As measured, VLuO3 (Pnma) has an ordered moment of 1.2 μB (single crystal, for V, single-crystal neutron diffraction and spherical neutron polarimetry). With SCAN, we obtain for VLuO3 (Pm-3m) (remark: doubtful) a near-EF spin polarization of 95.75 % and a highest spin magnetic moment among all atomic sites of 1.712 μB. Calculations on LiIn (Fd-3m) with DFT-r2SCAN yield a N(E) within ~0.2 eV of EF of 0.174 states/eV per atom and a Fermi velocity averaged over the Fermi surface of 5.464 10⁵ m/s. Calculations on SnPbO2 (P4mm) (+0.5% uniaxial strain along [110]) with DFT (LDA) (remark: doubtful) yield a hole eff. mass (directional harmonic avg.) of 2.821 m_e. With DFT-PBE, we obtain for HfZr3O8 (I-42m) (on the lattice of Zr3GeO8) a mean nearest-neighbour (NN) spacing of 2.061 Å. Calculations on PbZnPSb (Pmm2) with PET-MAD-S 1.6 (machine-learned potential) yield a volume per atom of 28.3 Å³/atom. Experimentally, AlCu3 (phase not stated) has a formation enthalpy of -16.8 kcal/mol (298 K). With DFT-PBEsol, we obtain for AlCu3 (P6_3/mmc) a formation energy of -0.20 eV per atom. Calculations on corundum-type Ta2Mg4O9 with DFT-PBEsol (remark: doubtful: it includes the strain energy of another functional's geometry) yield a formation energy of -2.92 eV per atom. With r2SCAN+D3(BJ)-ATM, we obtain for Al4B4N4As3P (P-6m2) (+4.5% biaxial strain in the (0001) plane) a frequency of the lowest Γ-point optical mode (negative values denote imaginary frequencies) of -31.20 cm⁻¹. Calculations on Au3Be4Mg (R3) with DFT-PBE yield a volume per atom of 13.3 Å³/atom. With DFT-r2SCAN, we obtain for GeSiO4 (Imm2) (at 7.5 GPa) a hole eff. mass (directional harmonic avg.) of 1.944 m_e. Calculations on Ga2BSb3 (P3m1) with PBE+D3(BJ) yield a N(E) within ~0.2 eV of EF of 0.039 states/eV per atom. Calculations on Mg2HgCdSe4 (Pmm2) with DFT-PBE (remark: doubtful) yield a direction-averaged optical dielectric constant of 6.901.